Calculated properties

According to r2SCAN, Cs2GeF4Br2 (I4/mmm, no. 139) has a highest zone-centre vibration of the computed cell of 584.5 cm⁻¹.
According to PBEsol, B19′ NiTi (-1% uniaxial strain along [100]) has a lattice constant a of 2.855 Å, a lattice constant b of 3.987 Å, a lattice constant c of 4.872 Å, a density of 6.684 g/cm³, a mean distance to the nearest neighbour of 2.511 Å and a shortest distance from Ni to its first shell of neighbours of 2.511 Å. Measurements on NiTi (P21/m) find a = 2.884, b = 4.11, c = 4.665 Å (10 K, powder neutron diffraction, on the paper's own axes). Measurements on unstrained NiTi (martensite, P21/m) find a density of 6.45 g/cm³ (typical value for wire).